WReSe4 (P-6m2) was studied in PBE+D3(BJ), where its density ρ equals 9.747 g cm⁻³, its mean nearest-neighbor separation equals 2.529 angstrom, its a-axis lattice constant equals 3.258 angstrom, its c equals 12.71 angstrom and its average distance from the W site to its 6 nearest neighbors equals 2.532 angstrom. Within PBE, InZr2Te3 (P-3m1, no. 164) is found to have a density ρ of 6.479 g cm⁻³, a mean nearest-neighbor separation of 3.004 angstrom, an a-axis lattice constant of 4.233 angstrom, a c of 11.23 angstrom and a d_avg (Te site to first-shell neighbours) of 2.944 angstrom. Within PBE, PdCoNi2 (F-43m) is found to have a density ρ of 9.514 g cm⁻³, a mean nearest-neighbor separation of 2.521 angstrom, an a-axis lattice constant of 5.823 angstrom and an average distance from the Pd site to its 8 nearest neighbors of 2.521 angstrom. pyrite-type PtP2 (Pa-3) was studied in PBEsol, where its density ρ equals 9.248 g cm⁻³, its mean nearest-neighbor separation equals 2.254 angstrom, its a-axis lattice constant equals 5.694 angstrom and its average distance from the P site to its 4 nearest neighbors equals 2.338 angstrom. Experimentally, it has a density of 9.238 g/cm³ (300 K) and a = 5.696 Å (diffraction).